* TiSnSi$_2$O$_8$ in I-4m2: PBEsol density ρ 4.761 g cm⁻³, avg. NN distance r$_{NN}$ 1.701 angstrom, unit-cell edge length a 6.390 angstrom, c-axis length 5.991 angstrom, average Ti-site bond length (4 nearest neighbors) 2.004 angstrom
* RuIrSi4 in R-3m: r2SCAN (remark: doubtful: it includes the strain energy of another functional's geometry) ΔH$_f$ -0.4 eV per atom
* BiSb$_3$Se$_3$Te$_3$ in R3m: rev-vdW-DF2 (remark: doubtful: the gap is so narrow that the bands may be inverted) direction-averaged hole mass m$_h$ (harmonic mean) 0.278 mₑ
* GeSi$_5$N$_8$ in Pm, +2.25% isotropic strain within the (001) plane: LDA calculated smallest direct gap 3.863 eV
* Mn5Pt3Ni2 in P4/mmm: AM05 net spin moment 2.1 μ_B/atom
* α-PbF$_2$ in Pnma, +0.5% isotropic strain within the (010) plane: PBE (remark: doubtful) direction-averaged hole mass m$_h$ (harmonic mean) 1.691 mₑ
* ScAu2 in I4/mmm: LDA (remark: doubtful: it includes the strain energy of another functional's geometry) ΔH$_f$ -0.8 eV per atom [expt.: formation enthalpy = -250.2 kJ/mol (high-temperature direct synthesis calorimetry)]
* Li2Si2O5 in Ccc2, +3% biaxial strain in the (001) plane, other dimensions held: GLLB-SC (remark: doubtful) direction-averaged hole mass m$_h$ (harmonic mean) 5.782 mₑ
* MoP in P-6m2: PBE lowest zone-center optical phonon frequency (negative if imaginary) 396.0 cm^-1
* SnPbSr$_2$F$_8$ in P4mm: PBE+D3 calculated E$_g$ 3.4 eV
* NaCuRe2O8 in I-4: PBEsol ΔH$_f$ -1.5 eV per atom
* SnSiGe2 in P-4m2, -0.75% biaxial strain in the (100) plane: PBE c-axis length 5.889 angstrom, density ρ 4.781 g cm⁻³, avg. NN distance r$_{NN}$ 2.503 angstrom, shortest Ge nearest-neighbour distance 2.457 angstrom, longest Ge–neighbour distance in the first coordination sphere 2.634 angstrom, strain along the (100) plane normal 0.400 %